We ran rev-vdW-DF2 on orthorhombic ordered W0.25Mo0.75C in Imm2, orthorhombic (remark: doubtful: it includes the strain energy of another functional's geometry) and found that its formation energy is -0.23 eV atom⁻¹.
When KNaTa2O6 in Pmm2 is calculated with PBEsol, the mass density is 6.915 g/cm³, the avg. NN distance rNN is 2.139 angstrom and the mean interatomic distance between sodium and its 4 nearest neighbouring atoms is 2.773 angstrom.
We ran HSE06@PBE on orthorhombic ordered Mg0.75Zn0.25Se in Cmmm, orthorhombic and found that its calculated E_gap is 1.20 eV.
We ran PBE on InAlN2 in Pmn21 and found that its mass density is 5.391 g/cm³, its avg. NN distance rNN is 1.962 angstrom, its unit-cell parameter a is 3.323 angstrom, its unit-cell parameter b is 5.899 angstrom, its c-axis length is 5.337 angstrom and its mean interatomic distance between aluminum and its 4 nearest neighbouring atoms is 1.941 angstrom.
When tetragonal zirconium silicate (ZrSiO4) in I41/amd, tetragonal is calculated with r2SCAN, the volume is 10.9 A^3/atom. Experimentally, it has a volume of 10.90 Å³/atom (diffraction).
When hexagonal SnMn3(0001) in P63/mmc, hexagonal (film thickness 6.5 Å) is calculated with PET-OMat-S (machine-learned potential), the surface energy σ is 1.32 J/m2.
When the (110) surface of SnGe in F-43m (8.7 Å film, hydrogen-capped) is calculated with HSE06, the E_vac − E_CBM is 3.44 eV.
We ran PET-MAD-S 1.6 (machine-learned potential) on the (010) surface of FeB-type TiSi in Pnma (5.4 Å film) and found that its surface energy σ is 2.05 J/m2.
When alpha-lithium iodate(10-10) (film thickness 18.7 Å) is calculated with PBEsol, the calculated E_gap is 3.23 eV. As measured, bulk LiIO3 (P63) has a band gap of 4.0 eV (298 K).
We ran optB88-vdW on InSe in R3m (remark: doubtful: it includes the strain energy of another functional's geometry) and found that its formation energy is -0.50 eV atom⁻¹. In the lab, it shows a formation enthalpy of -118 kJ/mol (rhombohedral, 298 K).
When a Cd substitutional on In in a sheet of ordered In0.5Ga0.5Se (1/9 substitution) is calculated with r2SCAN (remark: doubtful), the total magnetization of the cell is 1 Bohr magnetons.
When a (111) slab of cubic calcium chloride (CaCl2) in Fm-3m, cubic (film thickness 7.6 Å) is calculated with SCAN, the E_vac − E_CBM is 1.85 eV.
We ran rev-vdW-DF2 on orthorhombic ordered Hf0.5Ti1.5N(010) in Amm2, orthorhombic (film thickness 13.9 Å) (remark: doubtful: it includes the strain energy of another functional's geometry) and found that its surface energy σ is 2.45 J/m2.
When a (0001)-oriented film of Sn2Hf (slab thickness of about 13 Å) is calculated with PBE, the unit-cell parameter a is 5.536 angstrom, the unit-cell parameter b is 9.589 angstrom, the avg. NN distance rNN is 2.976 angstrom and the separation of the outermost nuclei along the surface normal is 10.56 angstrom.
We ran r2SCAN on rhombohedral NbCuO3 in R-3c, rhombohedral and found that its unit-cell parameter a is 5.184 angstrom, its c-axis length is 14.22 angstrom, its mass density is 6.156 g/cm³, its avg. NN distance rNN is 1.983 angstrom and its mean interatomic distance between copper and its 3 nearest neighbouring atoms is 1.978 angstrom.
We ran PBE0@PBE on a (11-20) slab of rhombohedral lithium indium oxide (LiInO2) in R-3m, rhombohedral (film thickness 9.5 Å) and found that its calculated minimum direct energy gap is 3.892 eV.